Computed values

When CuBiS2 in P3m1, No. 156 is calculated with r²SCAN (remark: doubtful), the mean Fermi velocity is 3.887 10⁵ m/s. We ran LDA on KCr3O8 in C2/m, No. 12 (remark: doubtful: the gap is so narrow that the bands may be crossed or inverted) and found that its calculated band gap is 0.1 eV. We ran PBE on a sheet of Cd2PI and found that its energy of formation is -0.3 eV/atom. We ran revPBE on HfMoN2F2 in P-4m2 (on the lattice of HfZrN2F2) and found that its largest spin moment on one atom is 1.786 μB. When TiCo2Al in P4/mmm (+2% biaxial strain in the (110) plane) is calculated with PBE, the volume is 13 Å³/atom. When HfZrTiN3 in P3m1, No. 156 (-3% (0001) biaxial strain) is calculated with PBEsol, the lattice constant a is 3.042 Å, the lattice constant c is 7.837 Å, the density is 9.508 g/cm³, the mean distance to the nearest neighbour is 2.163 Å, the shortest distance from Zr to its first shell of neighbours is 2.241 Å and the longest distance from Zr to its first shell of neighbours is 2.258 Å. When Al2NP in P3m1, No. 156 is calculated with PBEsol, the elastic constant C44 is 48.81 GPa, the Poisson's ratio (Hill average) is 0.293, the Vickers hardness (empirical estimate) is 8.455 GPa, the longitudinal speed of sound in a polycrystal is 8.346 km/s, the transverse speed of sound in a polycrystal is 4.513 km/s and the elastic Debye temperature is 608.9 K. We ran revPBE on rock-salt ZrS in Fm-3m and found that its density of states within about 0.2 eV of the Fermi level is 0.707 states/eV per atom and its mean Fermi velocity is 7.843 10⁵ m/s. We ran MACE-MPA-0 (machine-learned potential) on K2SnO2 in Immm, No. 71 and found that its lowest optical phonon at the zone centre (negative if imaginary) is -209.7 cm⁻¹. We ran PBEsol on LaCaBi in I4/mmm and found that its density is 6.720 g/cm³, its mean distance to the nearest neighbour is 3.248 Å, its lattice constant a is 4.641 Å, its lattice constant c is 17.81 Å and its mean distance from the La site to its 8 nearest neighbours is 3.350 Å. We ran PBE+U on ordered Cd0.5Mg0.5F2 in Cmmm, No. 65 and found that its volume is 14 Å³/atom. When RuCo3 in R-3m, No. 166 is calculated with PBE, the density of states within about 0.2 eV of the Fermi level is 1.345 states/eV per atom, the mean Fermi velocity is 3.026 10⁵ m/s, the spin polarisation near the Fermi level is -34.79 % and the largest spin moment on one atom is 1.694 μB. When CuSbTe2O8 in Pm (on the lattice of CuSbSe2O8) is calculated with PBEsol, the mean distance to the nearest neighbour is 1.870 Å. We ran GFN1-xTB (tight binding) on Ga3AlP3Sb in P3m1, No. 156 (-3% (10-10) biaxial strain) and found that its energy relative to the unstrained cell is 17.55 meV/atom and its mean in-plane stress, positive in tension is -4.152 GPa. When ZrMg in P4/mmm, No. 123 (at the lattice parameters of PdMg) is calculated with PET-OMAD-S (machine-learned potential) (remark: without LO-TO splitting), the top optical phonon is 415 cm-1. When Mg3Sc3Tl2 in Amm2, No. 38 is calculated with LDA, the density is 6.035 g/cm³, the mean distance to the nearest neighbour is 3.045 Å, the lattice constant a is 4.945 Å, the lattice constant b is 6.382 Å, the lattice constant c is 10.75 Å and the mean distance from the Sc site to its 12 nearest neighbours is 3.106 Å. We ran GFN1-xTB (tight binding) on IrNi3Si8 in R-3m, No. 166 (-2.4% (0001) biaxial strain) (remark: doubtful: it relaxed to a cell whose proportions differ from the given one's by over 8%) and found that its energy relative to the unstrained cell is -31.62 meV/atom and its mean in-plane stress, positive in tension is 5.341 GPa. We ran PET-OMat-S (machine-learned potential) on Mn2FeTe3 in R-3c, No. 167 (+1.5% (0001) biaxial strain) and found that its energy relative to the unstrained cell is 2.583 meV/atom and its mean in-plane stress, positive in tension is 1.450 GPa. When AuInTeSe in R3m, No. 160 is calculated with r²SCAN, the density is 8.773 g/cm³, the mean distance to the nearest neighbour is 2.838 Å, the lattice constant a is 4.121 Å, the lattice constant c is 20.01 Å and the mean distance from the In site to its 6 nearest neighbours is 2.951 Å. We ran MACE-MPA-0 (machine-learned potential) on InGaScAs3 in I4mm and found that its elastic constant C44 is 22.55 GPa, its Poisson's ratio (Hill average) is 0.266, its longitudinal speed of sound in a polycrystal is 4.177 km/s, its transverse speed of sound in a polycrystal is 2.360 km/s and its elastic Debye temperature is 276.3 K. When Fe3Co2Mn in P-3m1, No. 164 (-1% (10-10) biaxial strain) is calculated with PBEsol, the largest spin moment on one atom is 2.596 μB, the energy relative to the unstrained cell is 2.744 meV/atom and the mean in-plane stress, positive in tension is -4.131 GPa. When WSnTe4 in P3m1, No. 156 is calculated with optB88-vdW (remark: doubtful: it includes the strain energy of another functional's geometry), the energy of formation is 0.2 eV/atom. When HfTa2Nb2N5 in R3m, No. 160 is calculated with PET-OMat-S (machine-learned potential), the bulk modulus is 281 GPa. We ran PBE on HfZr2NbO8 in Pmm2, No. 25 and found that its lattice constant a is 3.600 Å, its lattice constant b is 3.600 Å, its lattice constant c is 10.43 Å, its density is 7.149 g/cm³, its mean distance to the nearest neighbour is 2.065 Å and its shortest distance from O to its first shell of neighbours is 2.045 Å. When ordered AlAs0.5Sb0.5 in Cm, No. 8 (Cm chemical order, 61% hetero-pairs) is calculated with r²SCAN (remark: doubtful: it includes the strain energy of another functional's geometry), the energy of formation is -0.4 eV/atom. We ran PBE+U on NiS2O5 in C2/c, No. 15 and found that its largest spin moment on one atom is 1.810 μB. We ran PET-OMat-S (machine-learned potential) on ZrTi3Si4 in Pm (+0.75% shear strain between [001] and [010]) and found that its energy relative to the unstrained cell is 0.381 meV/atom and its shear stress is 1.034 GPa. Experimentally, Na2Nb4O11 (C2/c) has a volume of 12.01 Å³/atom (diffraction). We ran PBEsol on Na2Nb4O11 in C2/m and found that its volume is 15 Å³/atom. When Au3In2 in P-3m1, No. 164 (+1% [11-20] uniaxial strain) is calculated with PET-OMat-S (machine-learned potential), the volume is 22 Å³/atom. We ran r²SCAN on AgIn in C2/m, No. 12 (-3.6% (001) biaxial strain) and found that its volume is 20 Å³/atom. We ran rigid-ion Morse (force field) on Zr2TiSiO8 in Cmmm, No. 65 and found that its volume is 11 Å³/atom. We ran PET-OMAD-S+D3(BJ) (machine-learned potential) on cuprite-type argentous oxide and found that its elastic constant C11 is 88.74 GPa, its elastic constant C12 is 98.06 GPa and its elastic constant C44 is -5.74 GPa.